{"compound": "Sr3CaRu2O9", "space_group": "No. 14", "method": "r²SCAN", "mean atomic volume [Å³ per atom]": 13.1, "experimental value": "volume = 13.14 Å³/atom (diffraction)"}
{"compound": "RbCuPS4", "space_group": "No. 140", "method": "r2SCAN+rVV10", "in-plane (ab) hole effective mass [m_e]": 3.8, "hole effective mass along c [m_e]": 1.9}